Computed values

Calculations on rhombohedral Ni6MnO8 in R-3m (+0.5% isotropic strain within the (0001) plane) with DFT-PBE yield a lattice strain Δd/d0 of the (0001) planes of -0.517 %. With DFT-HSE06, we obtain for gamma-trisilicon tetranitride a calculated energy gap of 4.7 eV. In the lab, it shows a band gap of 4.8 eV (cubic spinel, powder, soft X-ray absorption and emission spectroscopy). With DFT-HSE06, we obtain for a 2D form of germanium monophosphide (GeP) an EA of 3.6 eV. With DFT-PBE, we obtain for LiMnO2 in P-1 (-3% biaxial strain in the (001) plane) a lattice constant a of 2.715 Å, a cell length b of 3.011 Å, a lattice constant c of 5.133 Å, a D_calc of 4.313 g/cm³, an average nearest-neighbor distance of 1.942 Å and a d_min(Li–first shell) of 2.060 Å. Measurements on unstrained LiMnO2 (orthorhombic, Pmmn) find a density of 4.2 g/cm³. Calculations on hexagonal Hf9Mn4As in P63/mmc with DFT-PBE yield a mean atomic volume of 19 Å^3/atom. Calculations on tetragonal NbWCr2N2 in P4mm with DFT (LDA) yield a calculated energy gap of 0.0 eV. Calculations on hexagonal BaPt5 in P6/mmm (-0.5% isotropic strain within the (0001) plane) with LAK yield a near-Fermi-level density of states (DOS, window half-width ≈ 0.2 eV) of 0.618 states/eV per atom, a strain energy of 0.689 meV per atom and an average in-plane normal stress (+ tensile, − compressive) of -0.885 GPa. With DFT (LDA), we obtain for tetragonal CoNiSi4 in P4/mmm (+1.5% isotropic strain within the (001) plane) a near-Fermi-level density of states (DOS, window half-width ≈ 0.2 eV) of 0.198 states/eV per atom, a strain energy of 3.980 meV per atom and an average in-plane normal stress (+ tensile, − compressive) of 3.518 GPa. Calculations on tetragonal PbGeO2 in P4/nmm with RPBE yield a calculated direct band gap of 1.509 eV. With DFT-PBE, we obtain for tavorite LiHFePO5 (FM ordering) a mean atomic volume of 10 Å^3/atom. Measurements on LiHFePO5 (P-1) find a volume of 9.71 Å³/atom (293 K, diffraction). Calculations on InGaSe2 in I4/mcm (+2.4% uniaxial strain along [100]) with DFT (LDA) yield a lattice constant c of 6.186 Å, a D_calc of 5.974 g/cm³, an average nearest-neighbor distance of 2.588 Å, a d_min(In–first shell) of 3.093 Å and a maximum first-shell In–neighbour separation r_max of 3.332 Å. In experiments on unstrained InGaSe2 (I4/mcm), a = 8.051, c = 6.317 Å (X-ray diffraction). With DFT-PBE, we obtain for Zr3Ga2 in P4/mbm a ΔEf of -0.5 eV atom⁻¹. Calculations on a 2D form of lead(II) selenide (PbSe) with DFT-PBE yield a calculated energy gap of 1.9 eV. Calculations on Ta2WRu in P4/mmm (-1.5% uniaxial strain along [110]) with PET-OMat-S (machine-learned potential) (remark: without LO-TO splitting) yield a maximum zone-center phonon frequency (no LO-TO splitting) of 205 cm⁻¹. With DFT-r2SCAN, we obtain for tetragonal Au2CrF6 in P42/mnm a largest atomic spin magnetic moment of 2.850 μ_B. With DFT-PBE, we obtain for Ta3NbC4 in Pmmm (+1.5% uniaxial strain along [001]) a mean atomic volume of 11 Å^3/atom. With DFT-HSE06, we obtain for hexagonal K5CuSe3 in P-62m a calculated energy gap of 1.6 eV. With DFT-PBE, we obtain for monoclinic SiGe5P8 in Pm a mean bond length between the P site and its 3 nearest neighbours of 2.355 Å. Calculations on rhombohedral CdHgS2 in R3m with DFT (LDA) yield a ΔEf of -0.5 eV atom⁻¹. With DFT-PBEsol, we obtain for monoclinic Ti4V3N7 in C2/m (under uniaxial strain of +1% in the [100] direction) a mean atomic volume of 9 Å^3/atom. With DFT-PBE, we obtain for rhombohedral Ag2Cl3 in R-3c (constrained to the Ag2Br3 lattice) an average nearest-neighbor distance of 2.780 Å and a mean bond length between the Cl site and its 4 nearest neighbours of 2.805 Å. With RPBE, we obtain for tetragonal Ba2ZrTaO6 in P4/mmm (under uniaxial strain of +2% in the [100] direction) a near-Fermi-level density of states (DOS, window half-width ≈ 0.2 eV) of 0.203 states/eV per atom. With DFT-PBEsol, we obtain for tetragonal Mg3Cd3Sb4 in P-42m (at p = 6 GPa) a relative volume change of -10.46 %. With DFT (LDA), we obtain for trigonal TiZr2N3 in P-3m1 a mean atomic volume of 11 Å^3/atom. Calculations on Cu3Au-type Ni3Pt with PW91 yield a magnetic moment of 0.6 Bohr magnetons per atom. Measurements on it find a saturation moment per atom of 0.415 μB (Cu3Au type, 0 K, ordered state). With revPBE, we obtain for a 2D form of NbWS2Se2 (+1.6% in-plane biaxial strain) (remark: doubtful) a WF of 5.4 eV. Calculations on rhombohedral CoNi2Cu2 in R3m with DFT-PBEsol yield a ΔEf of 0.0 eV atom⁻¹. With MACE-MPA-0 (machine-learned potential), we obtain for monoclinic Pb5STe4 in C2/m a ΔEf of -0.4 eV atom⁻¹. With HSE06@PBE, we obtain for α-cristobalite silicon dioxide a calculated energy gap of 7.4 eV. Experimentally, SiO2 (phase not stated) has a band gap of 9.0 eV (300 K). With DFT-PBEsol, we obtain for monoclinic SnSi5 in P21/m (+2% isotropic strain within the (001) plane) a strain energy of 9.606 meV per atom and an average in-plane normal stress (+ tensile, − compressive) of 3.407 GPa. With DFT-PBE, we obtain for Au5Cu3Sn8 in C2/m (-0.75% biaxial strain in the (001) plane) a mean atomic volume of 22 Å^3/atom. Calculations on trigonal Pb5SiC2 in P3m1 (-1.5% isotropic strain within the (0001) plane) with DFT-r2SCAN yield a mean atomic volume of 23 Å^3/atom.